TlInS (space group Cmcm) / r²SCAN (remark: without LO-TO splitting) / maximum zone-center phonon frequency (no LO-TO splitting): 222 1/cm
ZrO2 (space group Pca21), -1% biaxial strain in the (010) plane / r²SCAN / ε_s: 24.8 [experiment: unstrained ZrO2 (phase not stated): static permittivity 25 (approximate value)]
AuAgCu2 (space group P4/mmm) / PBEsol / theoretical energy band gap: 0.00 eV
Fe3Ge (space group Fm-3m), [111] axis strained uniaxially by -2.4% / optB88-vdW / magnetic moment per atom: 1.27 μ_B/atom [experiment: unstrained Fe3Ge (Fm-3m): saturation moment per atom 1.323 μB (saturation magnetisation)]